Simulation summary

ZrO2 (space group Pca2_1, no. 29), +3% biaxial strain in the (100) plane, other dimensions held; HSE06@PBE; calculated smallest direct gap 5.843 eV; vs lab value: unstrained ZrO2 (monoclinic, P21/c): smallest direct gap 5.3 eV (electron energy loss spectroscopy)